{"formula": "zinc-blende GaSb", "sg": "F-43m", "xc": "PET-OMAD, harmonic, on a structure that the potential relaxed and DFT didn't", "remark": "without LO-TO splitting", "top optical phonon [cm⁻¹]": 214, "expt.": "highest zone-centre phonon = 225.6 cm⁻¹ (zinc blende, Raman scattering)"}
{"formula": "KEuPSe4", "sg": "P21/m", "xc": "rVV10", "volume [Å³ per atom]": 29, "expt.": "volume = 29.30 Å³/atom (173 K, diffraction)"}